Simulation summary

Compound & Space group & System & experiment & Method & Remark & Result \\
\hline
HfSSe & #156 & free-standing 2D crystal, 1L & - & PBE & - & mh* (harmonic average over directions) 0.214 m_0 \\
Ni2SeTe & #160 & free-standing 2D crystal, 1L & - & PBE+D3(BJ) & - & N(E) within ~0.2 eV of EF 0.946 states/eV per atom \\
(11-20)-oriented SiC surface & #194 & t_film = 8.6 Å & SiC (hexagonal, P63mc): mean surface energy 3 J/m² & non-SCC DFTB (tight binding) & - & surface energy per unit area 1.5 J/m^2 \\
GaAlCu2Se4 & #82 & Bi_Se defect, site fraction 1/16 & - & HSEsol & doubtful & total spin magnetic moment of the cell 0.500 μB; maximum spin magnetic moment on a single atom 0.086 μB \\
Ti3WC4 & #166 & - & - & LDA & - & N(E) within ~0.4 eV of EF 0.288 states/eV per atom \\
Al12As9SbP2 & #6 & V_Al⁰ defect (site 6 of 9), 24-atom supercell & - & PBE & doubtful & total spin magnetic moment of the cell 0.161 μB; maximum spin magnetic moment on a single atom 0.023 μB \\
orthorhombic GeSe & - & free-standing 2D crystal, 4 ML & GeSe (orthorhombic (GeS-type, Pnma)): ionisation energy 5.47 eV (photoemission) & LDA & - & ionization energy 4.9 eV \\
Ru2BaP2 & #139 & - & - & PBEsol & - & N(E) within ~0.4 eV of EF 0.340 states/eV per atom \\
WC-type MoN & #187 & - & a = 2.86, c = 2.8 Å (Bh (WC type)); MoN (hexagonal): density 9.2 g/cm³ (298 K) & r2SCAN & - & a-axis length 2.862 Å; c-axis lattice parameter 2.841 Å; density ρ 9.063 g cm⁻³; average nearest-neighbor distance ⟨dNN⟩ 2.179 Å; smallest interatomic separation 2.179 Å \\
(001)-oriented ReSTe surface & #216 & t_film = 5.1 Å & - & RPBE & - & work function φ 4.6 eV \\
Ni2CuZn3 & P4/mmm & - & - & PBEsol & - & theoretical energy gap 0.0 eV \\
ZrPtSi & F-43m & - & - & PBE & - & theoretical minimum direct band gap 1.911 eV \\
ZrHf2CN2 & #44 & V_C⁰ defect, 30 atoms per supercell, pure elements as reference & - & r2SCAN & - & defect formation energy 2.4 eV \\
InGa3N2As2 & Amm2 & neutral Ga vacancy (site 1 of 2), 32-atom cell, from the pure elements & - & PBE & doubtful: it includes the strain energy of another functional's geometry & defect formation energy -0.1 eV \\
LaY2 & P-6m2 & - & - & PET-OMat-S (machine-learned potential) & - & incompressibility 32 GPa \\
WSi2 & - & (001) thin film, t ≈ 12 Å, outermost Si atoms replaced with Ge & - & PBE & - & work function φ 4.4 eV \\